DFT results

In experiments on N2 (Pa-3), the optical gap is 8.5 eV (film, 6 K, VUV absorption). When N in C2/c, monoclinic is calculated with DD-r2SCANH, the calculated band gap is 14.87 eV. We ran r2SCAN meta-GGA on Mn6Si3Ge in R3m (at 3 GPa) and found that its net magnetization is 1.05 Bohr magnetons per atom.